Simulation summary

MACE-MPA-0 (machine-learned potential) gives cubic YbTlBr3 in Pm-3m, cubic (cell parameters taken from CsYbBr3) a shear modulus (Hill average) of 8.82 GPa, a Young's modulus (Hill average) of 22.93 GPa, an elastic constant C11 of 43.46 GPa, an elastic constant C12 of 6.85 GPa, an elastic constant C44 of 5.15 GPa and a Poisson's ratio (Hill average) of 0.299. PET-OMat-S (machine-learned potential) gives tetragonal PtIrFe6Ti8 in I4/mmm, tetragonal (remark: without LO-TO splitting) a highest zone-center phonon of 347 cm⁻¹. r²SCAN+D3(BJ) gives monoclinic C8H18N2Te4 in C2/m, monoclinic a calculated band gap of 0.8 eV. AM05 predicts that cubic FeBe4Ge in F-43m, cubic (cell parameters taken from Be4FeSi) has a bulk modulus of 211 GPa. Experiment gives unstrained ZnGaInO4 (R-3m) an electron mass of 0.2 m_e (Seebeck coefficient against carrier density). r²SCAN+D4 gives rhombohedral ZnGaInO4 in R3m, rhombohedral (+3% biaxial strain parallel to (11-20)) an electron effective mass of 0.21 electron masses. r²SCAN predicts that monoclinic Ge6S3Se2Te in Cm, monoclinic has a calculated smallest direct gap of 0.204 eV. SevenNet-0 (machine-learned potential) predicts that orthorhombic Ni7CoB4 in Amm2, orthorhombic (under uniaxial strain of +1% in the [001] direction) has an energy relative to the unstrained cell of 0.699 meV/atom and a uniaxial stress, positive in tension of 2.525 GPa. PET-OMat-S (machine-learned potential) predicts that hexagonal MnCsBr3 in P63/mmc, hexagonal (-2% biaxial strain parallel to (0001)) (remark: not the ground state) has an energy relative to the unstrained cell of 2.540 meV/atom and a mean in-plane stress, positive in tension of -0.610 GPa. HSEsol predicts that orthorhombic AlCuNi in Imma, orthorhombic (pressure: 3 GPa) has a volume of 12 Å³ per atom. GGA-PBEsol gives orthorhombic Ga4CuPdTi2 in Amm2, orthorhombic (cell parameters taken from Ti2PdAuGa4) a density of states within about 0.2 eV of the Fermi level of 0.627 states/eV per atom. r²SCAN gives rhombohedral AlZnCoBa in R3m, rhombohedral (+3% biaxial strain parallel to (11-20)) a volume of 24 Å³ per atom. PET-MAD-S 1.6 (machine-learned potential) predicts that tetragonal Mo4WC3 in I4/mcm, tetragonal (remark: without LO-TO splitting) has a highest zone-center phonon of 585 cm⁻¹. r²SCAN gives tetragonal Zr3Ba4O10 in I4/mmm, tetragonal (pressure: 8 GPa) a volume of 15 Å³ per atom. MACE-MPA-0 (machine-learned potential) gives rhombohedral Ga6InP5As2 in R3m, rhombohedral a shear modulus (Hill average) of 36.52 GPa, a Young's modulus (Hill average) of 93.84 GPa, an elastic constant C11 of 126.2 GPa, an elastic constant C12 of 47.47 GPa, an elastic constant C13 of 42.25 GPa and an elastic constant C33 of 137.5 GPa. SevenNet-l3i5 (machine-learned potential) gives hexagonal SnV in P6/mmm, hexagonal (+2% biaxial strain parallel to (10-10)) a volume of 20 Å³ per atom. GGA-PBEsol predicts that rhombohedral RhCdBr6 in R-3, rhombohedral has a density of states within about 0.2 eV of the Fermi level of 0.715 states/eV per atom. EAM (force field) predicts that tetragonal CuFe in P4/mmm, tetragonal has a lowest optical phonon at the zone centre (negative if imaginary) of 169.5 cm⁻¹. HSE06 gives monoclinic ordered Sn0.25Si0.75S2 in C2, monoclinic a mean distance from the S site to its 2 nearest neighbours of 2.204 Å. GGA-PBEsol gives Tl3AsO4 in P-43n a volume of 20 Å³ per atom. GGA-PBEsol gives monoclinic In2YbO4 in C2/m, monoclinic a hole mass (harmonic mean over directions) of 1.579 m_e. Measurements on CaC2 (CaC2-I, tetragonal, I4/mmm) find a bulk modulus of 62 GPa (powder, in situ high-pressure XRD). PET-OMat-S (machine-learned potential) gives CaC2-II in C2/c a bulk modulus of 51 GPa. GGA-PBEsol gives orthorhombic Ru4OsCrTi6 in Immm, orthorhombic a magnetic moment of 0.0 μB per atom. HSE06 predicts that Au2CuIn4 in R-3m (on the lattice of Au2CuSn4) has a density of states within about 0.2 eV of the Fermi level of 0.351 states/eV per atom. PBEsol+DMFT predicts that trigonal In2CoAu3 in P3m1, trigonal has a largest lasting moment of a d shell in the paramagnet of 1.171 μB, a largest instantaneous moment of a d shell of 1.699 μB and a mass enhancement of the quasiparticles of 2.995.